DFT results

When L12 Mn3Ir (Pm-3m) is calculated with HSE06+D3, the Mn spin moment is 4.19 Bohr magnetons. Measurements on it find an ordered moment of 2.6 μB (L12 (AuCu3 type), for Mn).

When tetragonal ThOSe (P4/nmm) is calculated with r²SCAN, the length of lattice vector a is 4.039 angstrom and the unit-cell parameter c is 7.076 angstrom. Experiment gives it a = 4.038, c = 7.019 Å (PbFCl type, X-ray diffraction).

We ran PBE0 on iron pyrite (FeS2) and found that its ε∞ is 9.38. In the lab, FeS2 (Pa-3) shows an electronic permittivity of 21.32 (infrared reflectivity oscillator fit).

When Ag2WO4 (Pnn2) is calculated with rVV10, the formation energy from the elements is -1.41 eV per atom. In the lab, Ag2WO4 (phase not stated) shows a formation enthalpy of -221.2 kcal/mol (298 K).

We ran HSE06+D3 on tetragonal SrO2 (I4/mmm) and found that its cell volume per atom is 13.5 Å³/atom. In the lab, it shows a volume of 13.76 Å³/atom (diffraction).

When C15 YIr2 (Fd-3m) is calculated with SCAN, the cell volume per atom is 17.5 Å³/atom. When YIr2 (Fd-3m) is measured, the volume is 17.58 Å³/atom (diffraction).

When B33 ZrNi (Cmcm) is calculated with r²SCAN, the length of lattice vector a is 3.266 angstrom, the lattice parameter b is 10.022 angstrom and the unit-cell parameter c is 4.044 angstrom. Measurements on it find a = 3.268, b = 9.937, c = 4.101 Å (diffraction, on the paper's own axes).

When defect chalcopyrite ZnIn2Te4 is calculated with r²SCAN, the cohesive energy is 2.69 eV per atom.

When CaZnOS (P63mc) is calculated with r²SCAN+D4, the formation energy from the elements is -2.11 eV per atom.

We ran r²SCAN on PdCrO2 (R-3m) and found that its cell volume per atom is 11.2 Å³/atom.

We ran PBE on ceria (CeO2) and found that its static k value is 31.7. Measurements on it find a static permittivity of 23 (microwave dielectric resonator).

We ran r²SCANh on bunsenite (NiO) (remark: in its own antiferromagnetic order) and found that its net magnetization is 0.00 μ_B/atom.

We ran LDA on hübnerite (MnWO4) (remark: in its own antiferromagnetic order) and found that its net magnetization is 0.00 μ_B/atom.

We ran BEEF-vdW on spinel ZnFe2O4 and found that its Fe spin moment is 3.73 Bohr magnetons and its O spin moment is 0.09 Bohr magnetons. Experiment gives it an ordered moment of 4 μB (for Fe, 4.2 K).

We ran LC-ωPBE on cubic ZnS2 (Pa-3) (on the r2SCAN structure) and found that its calculated minimum direct band gap is 7.85 eV.

We ran r²SCAN0 on xenotime YPO4 (I41/amd) (on the r2SCAN structure) and found that its calculated minimum direct band gap is 9.23 eV. As measured, it has an optical gap of 8.55 eV (powder, 7 K, exciton peak in VUV luminescence excitation spectrum).